Simulation summary

1. V9CoC6 in #87: DFT-PBE volume 9 Å³ per atom
2. CaCu5-type LaCu5: CHGNet 0.3.0 (machine-learned potential) volume 16 Å³ per atom
3. ScInN2 in #12: SevenNet-0 (machine-learned potential) volume 12 Å³ per atom
4. BiCoO2S in #25, at 3 gigapascals: rev-vdW-DF2 volume 14 Å³ per atom
5. TiSiC2 in #156, under biaxial strain of +1% in the (0001) plane: DFT (LDA) volume 12 Å³ per atom
6. calcite LuBO3 in R-3c, -2% biaxial strain in the (0001) plane: PBE+D3(BJ) volume 11 Å³ per atom [expt.: unstrained LuBO3 (R-3c): volume = 11.31 Å³/atom (diffraction)]
7. sodium metaniobate in #38: PET-MAD-S 1.6 (machine-learned potential) volume 12 Å³ per atom [expt.: NaNbO3 (Pbcm): volume = 11.92 Å³/atom (diffraction)]
8. SiGe5 in #119, at 3 gigapascals: rev-vdW-DF2 volume 22 Å³ per atom
9. Cs2PtI6 in Fm-3m, +0.8% biaxial strain in the (111) plane: SevenNet-0 (machine-learned potential) volume 45 Å³ per atom [expt.: unstrained Cs2PtI6 (Fm-3m): volume = 40.73 Å³/atom (diffraction)]
10. Nd2ZnTiO6 in #123, at 5 gigapascals: rigid-ion Morse (force field) volume 12 Å³ per atom
11. zinc-blende germanium carbide, under biaxial strain of +1% in the (001) plane: GFN1-xTB (tight binding) volume 13 Å³ per atom
12. Hf2ZrO6 in #71: DFT-PBE volume 11 Å³ per atom